DFT results

## Mg$_{2}$O$_{4}$Zr in C2/m
DFT (r2SCAN) results
static ε$_{r}$: 14

## MoRh$_{6}$Sn in P4/mmm, lattice fixed to that of MoRh$_{6}$Ga
DFT (r2SCAN) results
basal-plane resistivity due to electron-phonon scattering at 300 K: 12.67 uOhm cm
phonon resistivity ρ$_{ph}$ parallel to c at T = 300 K: 15.70 uOhm cm
λ$_{e}$-ph: 0.320
mean free path of electrons at 300 K: 7.743 nm

## AlAs$_{3}$PSb$_{3}$ in R3m
DFT (PBEsol) results
remark: without LO-TO splitting
highest Γ-point phonon frequency: 386 cm-1

## 2H-molybdenum ditelluride in P6$_{3}$/mmc, +0.5% uniaxial deformation along [11$\bar{2}$0]
r2SCAN+rVV10 results
remark: without LO-TO splitting
highest Γ-point phonon frequency: 292 cm-1
measured: unstrained MoTe2 (P63/mmc): highest zone-centre phonon 290 cm⁻¹ (micro-Raman)